Crystal, Space group, Case, Functional, Remark, Result, experiment
NaCsTe, P4/nmm, -, HSE06 hybrid DFT, -, computed band gap 2.8 eV, -
ThCs2As2, Ibam, -, HSE06 hybrid DFT, -, computed least direct gap 1.69 eV, -
Na4FeO5, I4, -, r2SCAN+U, -, mass that the first step gives off as O2 7.0 %, -
CoO2, Pbcn, -, r2SCAN+rVV10, -, formation energy -1.2 eV per atom, -
Li2AgAl, F-43m, -, DFT (PBE), -, magnetic moment 0.0 μB per atom, -
ordered Na0.5Li0.5O3, I-42d, -, r2SCAN meta-GGA, -, density 2.16 g/cm³; energy above competing phases 141 meV/atom; cohesive energy 3.03 eV/atom, -
CdO2H2, Cmc2_1, -, r2SCAN+D3, -, density 4.74 g/cm³; energy above competing phases 40 meV/atom, "CdO2H2 (trigonal, P-3m1): density 4790 kg/m³ (288 K)"
PbSr3Te4, P4/mmm, -, r2SCAN+rVV10, -, density 5.60 g/cm³; energy above competing phases 8 meV/atom; cohesive energy 4.01 eV/atom, -
PaCI3, C2/m, -, r2SCAN+rVV10, the magnetic order is undecided, largest atomic moment 0.75 μB; magnetisation 0.07 T; size of the spin polarisation at Fermi level 100 %; lead of parallel spins over the best other order 0.4 meV per magnetic atom, -
WTiMnO6, P4_2nm, -, r2SCAN+U, -, largest atomic moment 4.12 μB; magnetisation 0.00 T; lead of parallel spins over the best other order -2 meV per magnetic atom, -
Bi2Ca2Ra, P-3m1, -, r2SCAN+rVV10, -, magnetic moment 0.0 μB per atom, -
Fe3Mn2Li3O8, R-3m, -, r2SCAN+U, -, largest atomic moment 4.06 μB; magnetisation 0.38 T; size of the spin polarisation at Fermi level 100 %; lead of parallel spins over the best other order -22 meV per magnetic atom, -
MnCl3, C2/m, -, r2SCAN+rVV10, -, formation energy -1.4 eV per atom, -
NiCdF6, R-3, -, r2SCAN meta-GGA, -, computed band gap 2.1 eV, -
LiMgP, Pnma, -, r2SCANh, -, formation energy -0.9 eV per atom, -
PdTl2KCl5, Imm2, -, r2SCAN+rVV10, -, magnetic moment 0.0 μB per atom, -
PbSiF6, R-3, -, r2SCAN meta-GGA, -, formation energy -3.2 eV per atom, -
MoMgTeO6, P2_12_12, -, r2SCAN meta-GGA, -, formation energy -2.0 eV per atom, -
Sr4Ca2Au2Pb, Immm, -, r2SCAN meta-GGA, -, formation energy -0.6 eV per atom, -
LaRhC2, P41, -, DFT (PBE), -, density 7.23 g/cm³; energy above competing phases 18 meV/atom; cohesive energy 6.76 eV/atom; states at Fermi level 0.10 per eV per atom, -
MoOCl, P2_1/m, -, r2SCAN+rVV10, -, formation energy -1.3 eV per atom, -
AlHg2AgSe4, I-42m, -, r2SCAN+rVV10, -, formation energy -0.5 eV per atom, -
LiCo2O4, P2/m, -, r2SCAN+U+rVV10, -, largest atomic moment 1.01 μB; magnetisation 0.00 T; lead of parallel spins over the best other order -19 meV per magnetic atom, -
perovskite CrYO3, -, -, DFT (PBE), -, formation energy -2.8 eV per atom, -
ordered GeTe0.5Se0.5, R3m, -, DFT (PBE), -, volume 26 Å³ per atom, -
BeCr2O7, I-4, -, r2SCAN+U, -, formation energy -1.8 eV per atom, -
Fe2Sr2O5, Fmmm, -, r2SCAN+U, -, volume 14 Å³ per atom, Fe2Sr2O5 (Ima2): volume 13.57 Å³/atom (diffraction)
Mn2MgCl6, C2/m, -, r2SCAN+rVV10, -, formation energy -1.9 eV per atom, -
B19 PtV, -, -, r2SCAN meta-GGA, -, volume 14 Å³ per atom, PtV (P4/mmm): volume 14.08 Å³/atom (diffraction)
AlSbO3, R-3, -, r2SCAN+D4, -, share of Sb s in the valence edge 24 %, -
MoMg3N4, Cmcm, -, r2SCAN meta-GGA, -, formation energy -1.0 eV per atom, -
Ir2BaGe2, I4/mmm, ISPIN = 1, r2SCAN meta-GGA, -, volume 21 Å³ per atom, -